First-principles data

| formula | symmetry | method | volume [Å³ per atom] | experimental value |
|---|---|---|---|---|
| Ba2Ca2P2O | I4/mmm | r²SCAN+rVV10 | 25.4 | - |
| Li3NbO4 | Pmn21 | r2SCAN | 11.2 | Li3NbO4 (C2/m): volume 9.39 Å³/atom (20 K, diffraction) |
| orthorhombic strontium molybdenum oxide Sr2MoO4 | Immm, #71 | r²SCAN+U | 14.3 | - |
| monoclinic calcium cobalt iridium oxide Ca3CoIrO6 | C2/c, #15 | r²SCAN+U | 12.0 | - |
| monoclinic Cu2HgSnTe3Se | Cm, #8 | r²SCAN+rVV10 | 28.3 | - |
| monoclinic Ag2Al2Te3S | C2, #5 | r²SCAN+rVV10 | 27.6 | - |
| rhombohedral CdIn4As4S | R3m, #160 | r²SCAN+rVV10 | 27.6 | - |
| melilite-type Y2Be2GeO7 | - | r2SCAN | 10.9 | volume 10.94 Å³/atom (diffraction) |
| tetragonal magnesium mercury selenide MgHg3Se4 | I-42m, #121 | r²SCAN+rVV10 | 28.2 | - |
| AuSiF6 | P-1 | r²SCAN+rVV10 | 12.0 | - |
| rhombohedral Tl3AsSe3 | R3m, #160 | r²SCAN+rVV10 | 28.8 | volume 28.50 Å³/atom (diffraction) |
| orthorhombic cesium titanium bromide Cs3Ti2Br9 | Cmc2_1, #36 | r²SCAN+U+rVV10 | 33.3 | - |
| orthorhombic magnesium aluminum oxide MgAl2O4 | Cmcm, #63 | r2SCAN | 8.5 | MgAl2O4 (Fd-3m): volume 9.87 Å³/atom (diffraction) |
| AgCr(SO4)2 | C2/m | r²SCAN+U | 12.5 | - |
| Sc3AsTe3 | P21/m | r²SCAN+rVV10 | 26.6 | - |
| YbNi2Ge2 | I4/mmm | r2SCAN | 15.9 | - |
| trigonal thallium vanadium oxide Tl4V2O7 | P-3m1, #164 | r2SCAN | 18.3 | volume 18.17 Å³/atom (293 K, diffraction) |
| KPb2(CO3)2F | P63/mmc | r²SCAN+rVV10 | 13.8 | volume 14.12 Å³/atom (296 K, diffraction) |
| orthorhombic NbO(PO4) | Pna2_1, #33 | r2SCAN | 14.5 | volume 14.13 Å³/atom (diffraction) |
| orthorhombic chromium titanium oxide Cr2TiO5 | Cmcm, #63 | r²SCAN+U | 11.1 | - |
| triclinic Ti3O5F | P-1, #2 | r²SCAN+U | 10.9 | - |
| Sn3S4 | C2/m | r²SCAN+rVV10 | 24.2 | - |
| cubic iron aluminum silicide Fe2Al3Si | Fd-3m, #227 | r2SCAN | 12.9 | - |
| LaNi2B2C | I4/mmm | r2SCAN | 11.6 | - |